Computed values

At the MS0 level, Ag₄Hg₂SiGeS₈ in Pm, No. 6 shows a threshold energy for strong absorption (10 per micrometer) of 2.356 eV, a reflectance at 589 nm of 24.23 %, a n at 589 nm of 2.907, an extinction coefficient at 589 nm of 0.286, a n at 193 nm of 2.173 and an extinction coefficient at 193 nm of 1.415.
At the LDA level, the (010) surface of LiAg₃Ru₂O₆ in C2/m, No. 12 (4.4 Å film) (remark: doubtful: it includes the strain energy of another functional's geometry) shows a specific surface energy of 1.80 J m⁻².
At the r2SCAN level, Ti₅Ga₂Sn in Fmmm, No. 69 shows a unit-cell parameter a of 9.708 Å, a unit-cell edge length b of 9.746 Å and a lattice parameter c of 11.61 Å.
At the PBEsol level, the (10-10) surface of Nb2PtAl3 in P63/mmc (4.5 Å film) shows a specific surface energy of 2.19 J m⁻².
According to AM05, a (001)-cut slab of Ag₈Cu (about 11 Å thick ({311} on the underlying cubic axes), with Hg for the outermost Ag) (remark: doubtful) has a WF of 3.56 eV.
At the PBEsol level, alpha-PbO2-type titanium(IV) oxide shows a cell volume per atom of 10.2 Å³/atom. Experimentally, TiO2 (P42/mnm) has a volume of 10.41 Å³/atom (diffraction).
At the r²SCAN+SOC level, a Ni dopant on a Nb site in C15 NbCr₂ in Fd3̄m, No. 227 (1 in 8) shows a DOS within ~0.4 eV of E_F of 0.941 states/eV per atom.
At the HSE06 level, the (100) surface of TiRuSi in Pnma, No. 62 (9.0 Å film) (remark: doubtful: it includes the strain energy of another functional's geometry) shows a specific surface energy of 2.97 J m⁻².
At the BEEF-vdW level, Lu substituting for Sc in Ba3Sc2ZrO9 in P-3m1 (1 in 4) shows a DOS within ~0.4 eV of E_F of 0.867 states/eV per atom.
According to MGGAC, MgHg₄SeTe₄ in Imm2, No. 44 has a hole conductivity effective mass (directional harmonic mean) of 0.200 m₀.
According to r²SCAN+rVV10, S substituting for O (site 1 of 2) in Mn2InTaO6 in R3 (1 in 24) has a total spin moment m_s of the cell of 0.000 Bohr magnetons and a maximum spin magnetic moment on a single atom of 4.311 Bohr magnetons.
At the LAK level, Sc₄Sb₃S in Cmmm, No. 65 shows a DOS within ~0.4 eV of E_F of 0.331 states/eV per atom.
At the PET-MAD-S 1.6 (machine-learned potential) level, LaZrCu in Cmcm, No. 63 shows a wavenumber of the lowest-lying optical phonon at the Brillouin zone centre (negative if imaginary) of 33.59 cm⁻¹.
According to r2SCAN, Zr substituting for In in AgCd2InSe4 in I-42m (1 in 4) (remark: doubtful: the moment doesn't fit the electron count, so bands are partly filled on this k-mesh) has a total spin moment m_s of the cell of 0.777 Bohr magnetons and a maximum spin magnetic moment on a single atom of 0.377 Bohr magnetons.
At the PBEsol level, the (101) surface of Ba₄SrZn₅ in P4/mmm, No. 123 (11.6 Å film) shows a WF of 2.86 eV.
At the LDA level, a 2D slab of Mo₂S₂SeTe in Pm, No. 6 (4 layers) (remark: doubtful) shows a CBM depth below vacuum of 4.07 eV.
At the HSE06 level, the (100) surface of CuNiO₂ in C2/m, No. 12 (7.2 Å film) (remark: doubtful) shows a calculated band gap of 2.75 eV. In the lab, CuNiO2 (phase not stated) shows a band gap of 2.4 eV (sol-gel film, grain size 115 nm).
At the rev-vdW-DF2 level, a neutral missing Ca atom in CaCuBi in P31m, No. 157 (27-atom cell, from the pure elements) (remark: doubtful: it includes the strain energy of another functional's geometry) shows a formation energy E_f of 1.94 eV.
At the BEEF-vdW level, TiAu₂ in I4/mmm, No. 139 shows a DOS within ~0.4 eV of E_F of 0.666 states/eV per atom, a spin polarization near the Fermi level of 29.71 % and a maximum spin magnetic moment on a single atom of 0.342 Bohr magnetons.
According to WC, a (112̄0)-cut slab of BaLaPd₂Ga₂ (about 9 Å thick) has a DOS within ~0.2 eV of E_F of 0.717 states/eV per atom.
At the PBEsol level, neutral antisite Pd on the La sublattice in LaPd₇ in Fm3̄m, No. 225 (32-atom cell, Pd-rich) shows a formation energy E_f of 0.84 eV.
According to LDA, W₂TiMoS₈ in P3m1, No. 156 has a DOS within ~0.4 eV of E_F of 0.150 states/eV per atom.
At the PBEsol level, Pb substituting for In (site 4 of 4) in In4Ga2As3Sb3 in P3m1 (1 in 12) shows a calculated HOMO-LUMO gap of 0.000 eV.
According to HSE06, La₂W₂O₉ in P1̄, No. 2 has a unit-cell parameter a of 7.019 Å, a unit-cell edge length b of 7.366 Å and a lattice parameter c of 7.291 Å. Experimentally, it has a = 7.249, b = 7.288, c = 7.043 Å (neutron powder diffraction, on the paper's own axes).
According to PET-OMat-S (machine-learned potential), a neutral missing In atom (site 2 of 3) in In₃Ga₂Al₂Sb₇ in Cm, No. 8 (42-atom cell, from the pure elements) has a formation energy E_f of 1.90 eV.
According to LDA, the (110) surface of Sc₄TiIr₅ in P4/mmm, No. 123 (4.4 Å film) (remark: doubtful) has a DOS within ~0.2 eV of E_F of 0.633 states/eV per atom.
According to PBEsol, Ag₃AuO₄ in P1̄, No. 2 (remark: doubtful: it relaxed to a cell whose proportions differ from the given one's by over 8%) has a DOS within ~0.4 eV of E_F of 0.352 states/eV per atom and a ΔE_mix vs. C2/c AuO and C2/c AgO of -6.382 meV/atom.
According to MACE-MPA-0 (machine-learned potential), a neutral missing Mg atom (site 2 of 3) in Mg₃Sc₂SiO₈ in Cm, No. 8 (28-atom cell, from the pure elements) has a formation energy E_f of 7.22 eV.
At the PBEsol level, Pd₅NiGeSi₂ in Amm2, No. 38 shows a bulk modulus of 191 GPa.
At the r²SCAN+rVV10 level, the (100) surface of Ni₄Au₂Sn₇ in C2/m, No. 12 (13.2 Å film) (remark: doubtful: it includes the strain energy of another functional's geometry) shows a specific surface energy of 1.13 J m⁻².
At the rev-vdW-DF2 level, the (110) surface of Cu8In in I4/mmm (11.0 Å film) (remark: doubtful: it includes the strain energy of another functional's geometry) shows a specific surface energy of 1.77 J m⁻².
At the LDA level, orthorhombic lead zirconium oxide (remark: doubtful: it includes the strain energy of another functional's geometry) shows an enthalpy of formation of -2.84 eV/atom.